Calculated properties

formula  space group  system  experimental value  method  atomic volume [Å³/atom]
NbTiGe$_2$  #65  P = 10 GPa  -  r²SCAN  15.4
hexagonal Laves phase Cr$_2$Ta  -  P = 5 GPa  Cr2Ta (P63/mmc) at ambient pressure: volume = 14.11 Å³/atom (diffraction)  GGA-PBEsol  13.2
B20 NiSi  P213  -  NiSi (Pnma): volume = 12.10 Å³/atom (diffraction)  GGA-PBEsol  11.2
AlGaBN$_3$  #156  -  -  GGA-PBE  9.5
Sb$_2$Ga$_2$N$_3$As  #8  -  -  PET-OMAD-S (machine-learned potential)  18.9
Al$_3$In$_3$NSb$_5$  #156  -  -  LDA  28.0
ScPb2TaO6  Amm2  -0.5% uniaxial strain along [001]  -  WC  13.5
orthorhombic osmium diboride  -  -  volume = 9.14 Å³/atom (diffraction)  r²SCAN  9.2
Li$_2$SbNbO$_6$  #123  -  -  MACE-MPA-0 (machine-learned potential)  12.5
Ti$_3$Pt$_2$Nb  #26  -  -  LDA  15.6
MoTaC$_2$  #164  -  -  GGA-PBE  11.1
ordered Mg$_{0.2}$Zn$_{0.8}$Se$_{0.6}$Te$_{0.4}$  #160  -  -  GGA-PBEsol  25.3
ordered W$_{0.5}$Mo$_{0.5}$  #65  (010) plane strained biaxially by +4.5%  -  GGA-PBE  16.8
PbCdSeTe  R3m  -  -  LDA  26.8
ZnSnN2  R3m  -  -  RPBE+U  14.0
elemental iron  #139  -  Fe (Im-3m): volume = 11.64 Å³/atom (10 K, diffraction)  r²SCAN  11.4
NiCo$_3$Fe$_4$  #123  P4/mmm chemical order, 33% hetero-pairs  -  EAM (force field)  11.4
Ag5CuSn2  Pmm2  -  -  vdW-DF-cx  17.8
4H-carborundum  -  -  SiC (R3m): volume = 10.35 Å³/atom (diffraction)  LDA  10.3
Cu$_2$CaO$_2$  #141  -  -  LDA  12.2
AlIn$_2$AsSb$_2$  #44  -  -  LDA  29.2
CoIrGeSi  #4  uniaxial [001] strain of -1%  -  PET-OMat-S (machine-learned potential)  13.3
ordered In$_{0.5}$Ga$_{0.5}$P$_{0.5}$As$_{0.5}$  #160  (0001) plane strained biaxially by +3.6%  -  GGA-PBEsol  25.3
YIn2AlO6  R3  -  -  r²SCAN  12.0
CoCaSi$_2$O$_6$  #15  -  volume = 11.09 Å³/atom (diffraction)  GGA-PBEsol  10.9
SbGa2As3  P3m1  -  -  LDA  25.4
BaHgFeAs2  F222  -  -  GGA-PBE  24.4
ordered Ta$_{0.5}$Nb$_{0.5}$P  #1  Imm2 ordering  -  PET-MAD-S 1.6+D3(BJ) (machine-learned potential)  15.6
Cu$_2$La$_2$PbO$_6$  #139  -  -  PBE+D3  13.6
B20 MnSi  P213  -  volume = 11.84 Å³/atom (diffraction)  GGA-PBE  11.5
NbTaSrBa$_3$Se$_9$  #156  -  -  MACE-MPA-0 (machine-learned potential)  31.9
HfTi$_2$CN$_2$  #44  uniaxial [100] strain of -1%  -  PET-OMAD-S (machine-learned potential)  10.2